BaCaTi2O6 (P4/mmm) was studied in MACE-MPA-0 (machine-learned potential), where its cell volume per atom equals 12 Å^3/atom. Within MACE-MPA-0 (machine-learned potential), Al$_{2}$PAs (Cm) is found to have a cell volume per atom of 22 Å^3/atom. DyLaRu$_{6}$C$_{4}$ (P6/mmm) (ε$_{biax}$ = +1.2% in the (11-20) plane) was studied in DFT-PBE, where its cell volume per atom equals 13 Å^3/atom. Within rev-vdW-DF2, V$_{2}$WMoS$_{8}$ (P-6m2) (ε$_{biax}$ = +0.75% in the (0001) plane) is found to have a cell volume per atom of 18 Å^3/atom. Within DFT-PBEsol, CrFePtPd (Pmm2) is found to have a cell volume per atom of 13 Å^3/atom. Within DFT-PBEsol, La2FeCoO6 (C2/c) is found to have a cell volume per atom of 11 Å^3/atom. Ta2O5 (Pmmn) was studied in PET-OMAD-S (machine-learned potential) (remark: doubtful), where its cell volume per atom equals 14 Å^3/atom. In experiments on Ta2O5 (Pmmm), the volume is 12.73 Å³/atom (diffraction). Be$_{2}$Y$_{2}$MnO$_{7}$ (P-42$_{1}$m) was studied in PBE+U, where its cell volume per atom equals 11 Å^3/atom. Ga$_{3}$AlB$_{2}$N$_{6}$ (Cm) (12 GPa) was studied in DFT-PBEsol, where its cell volume per atom equals 9 Å^3/atom. NaNbOH3 (P-1) was studied in DFT (r2SCAN), where its cell volume per atom equals 12 Å^3/atom. karrooite (magnesium dititanate) (ε$_{biax}$ = -1% in the (100) plane) was studied in DFT-PBEsol, where its cell volume per atom equals 11 Å^3/atom. When unstrained MgTi2O5 (Cmcm) is measured, the volume is 11.37 Å³/atom (diffraction). calcium subnitride (R-3m) was studied in r2SCAN+D3(BJ), where its cell volume per atom equals 24 Å^3/atom. Experimentally, Ca2N (R-3m) has a volume of 24.02 Å³/atom (298 K, diffraction). Ca3Ag3PAs2 (P-6) (-2.4% biaxial strain in the (0001) plane) was studied in MACE-MPA-0 (machine-learned potential), where its cell volume per atom equals 21 Å^3/atom. BaSrMgTeO$_{6}$ (F-43m) was studied in DFT-PBE, where its cell volume per atom equals 13 Å^3/atom. titanium monosilicide (R-3m) was studied in DFT (r2SCAN), where its cell volume per atom equals 15 Å^3/atom. Within PBE+D3(BJ), vanadium dibromide (P-3m1) (remark: not the ground state) is found to have a cell volume per atom of 25 Å^3/atom.